Computed values

monoclinic Ag20Pd15Cu (Cm, monoclinic) by GGA-PBEsol -> density of states within about 0.4 eV of the Fermi energy 0.452 states/eV per atom
monoclinic Zn6CuRuCaSr (Cm, monoclinic) by LDA (remark: doubtful: it includes the strain energy of another functional's geometry) -> enthalpy of formation -0.09 eV atom⁻¹
tetragonal Pt2RuTa (P4/mmm, tetragonal), neutral Pt_Ru, supercell of 32 atoms by GGA-PBEsol -> density of states within about 0.4 eV of the Fermi energy 0.473 states/eV per atom
L12 PtNi3 (Pm-3m), Ca substituting for Pt, 1 in 8 by PBEsol+DMFT -> maximum dynamically screened moment of a d shell in the paramagnetic state 0.318 Bohr magnetons, largest unscreened (instantaneous) d-shell local moment 1.049 Bohr magnetons
hexagonal TiAlSiN (P6_3mc, hexagonal), (10-10)-oriented surface, film 12.3 angstroms in thickness by GGA-PBEsol (remark: doubtful: the cells may differ in a second way, such as a distortion that only some of them made, so their differences needn't come from the stated change) -> surface energy 1.47 J m⁻²
monoclinic Sn3Hf2Se10 (C2/m, monoclinic), nanosheet, layer number N = 1 by r2SCAN+D3(BJ) -> energy of cleavage 0.30 J m⁻²
tetragonal Al4Ir5Hf (P4/mmm, tetragonal), (110)-oriented surface, film 4.2 angstroms in thickness by GGA-PBEsol -> vacuum work function 4.81 eV
orthorhombic CoYGe2 (Cmcm, orthorhombic), (100)-oriented surface, film 8.2 angstroms in thickness by GGA-PBEsol -> surface energy 1.51 J m⁻²
CaMg2N2 (P-3m1), As substituting for N, 1 in 18 by HSE03 -> calculated largest energy gap near the Fermi level 2.536 eV, calculated energy separation between the highest filled and lowest empty states 2.536 eV [experiment: undoped CaMg2N2 (trigonal P-3m1): band gap 3.2 eV (powder, 300 K, diffuse reflectance)]
HgZnSn2Sb4 (I-4) by r²SCAN -> cell length a 6.428 Å, unit-cell edge length c 12.85 Å
AlB2-type YB2 (P6/mmm), Gd substituting for Y, 1 in 18 by r²SCAN -> density of states within about 0.4 eV of the Fermi energy 0.301 states/eV per atom, spin polarization P close to the Fermi level -0.59 %, net spin magnetic moment per cell 7.518 Bohr magnetons, largest atomic spin magnetic moment 7.089 Bohr magnetons
tetragonal NiRhLa2B2N2 (P-4m2, tetragonal), Al_B, 25% Al-doped by BEEF-vdW -> density of states within about 0.4 eV of the Fermi energy 0.374 states/eV per atom
orthorhombic ordered Ba0.5Sr0.5PbO2 (Cmmm, orthorhombic) by LDA -> V/N 17.4 Å^3/atom
orthorhombic PbGe2Si5 (Fmm2, orthorhombic) by optB88-vdW -> V/N 23.6 Å^3/atom
CuAu-I-type NiMn by BEEF-vdW -> density of states within about 0.4 eV of the Fermi energy 0.733 states/eV per atom, spin polarization P close to the Fermi level -53.00 %, largest atomic spin magnetic moment 3.470 Bohr magnetons, MAE (positive for easy axis) 0.000 meV/atom, uniaxial magnetocrystalline anisotropy constant K_u (positive for easy axis) 0.004 MJ/m³, orbital moment m_orb of the most strongly magnetic element 0.011 Bohr magnetons
Cs5H4Br (C2/m) by r²SCAN -> enthalpy of formation -0.62 eV atom⁻¹
monoclinic BaSe2O5 (barium diselenite) (C2/c, monoclinic), nanosheet, 2-layer slab by rVV10 -> IP 6.43 eV
tetragonal Al2Nb2Ti (P4/mbm, tetragonal), Mn_Ti, 1-in-6 replacement by GGA-PBEsol -> density of states within about 0.4 eV of the Fermi energy 0.774 states/eV per atom, spin polarization P close to the Fermi level 3.59 %, largest atomic spin magnetic moment 2.955 Bohr magnetons
LaPrNi4In2 (C2/m) by MACE-MPA-0 (machine-learned potential) -> enthalpy of formation -0.41 eV atom⁻¹
scheelite-type YVO4 (I41/a), Bi substituting for Y, 1 in 4 by mBJ -> calculated largest energy gap near the Fermi level 3.206 eV, calculated energy separation between the highest filled and lowest empty states 3.206 eV [experiment: undoped YVO4 (I41/amd): band gap 3.8 eV]
SrLaNiO4 (Cmcm) by PET-OMAD-S (machine-learned potential) -> V/N 12.8 Å^3/atom
tetragonal AlNi4 (I4/m, tetragonal) by r2SCAN+rVV10 -> density of states within about 0.2 eV of the Fermi energy 1.348 states/eV per atom
trigonal ZnCd5Se3Te3 (P3m1, trigonal) by LDA -> calculated energy separation between the highest filled and lowest empty states 0.100 eV
LaTaO4 (I41/a), (101) surface, 14.6 Å film by HSE06 -> calculated lowest direct bandgap 5.253 eV
trigonal NbTa5As3P3 (P3m1, trigonal) by r2SCAN+D3(BJ) -> density of states within about 0.4 eV of the Fermi energy 0.182 states/eV per atom
BaPd4Ge4 (I4/m), (001) surface, 4.8 Å film by SCAN+rVV10 -> vacuum work function 4.76 eV
hexagonal Ru7Mo (P-6m2, hexagonal), (11-20)-oriented surface, film 4.1 angstroms in thickness by PET-MAD-S 1.6 (machine-learned potential) -> surface energy 3.19 J m⁻²
tetragonal Al5Pt4Rh (P4/m, tetragonal), neutral v_Al (14-fold site), 30 atoms per supercell, pure elements as reference by r²SCAN -> formation enthalpy 1.68 eV
hexagonal YH3O3 (P6_3/m, hexagonal), (0001)-oriented surface, film 5.2 angstroms in thickness by SCAN -> calculated E_g 4.47 eV
monoclinic VP2O7 (P2_1, monoclinic) by HSE06 (remark: doubtful) -> calculated largest energy gap near the Fermi level 2.789 eV
monoclinic Cu2LaMgSi2 (C2/m, monoclinic), neutral Mg_Si, 24 atoms per supercell, pure elements as reference by r²SCAN -> formation enthalpy 1.45 eV
KReO4 (I41/a), neutral Re vacancy, 24-atom cell by rMS-RPBEl -> net spin magnetic moment per cell 3 Bohr magnetons, largest atomic spin magnetic moment 0.671 Bohr magnetons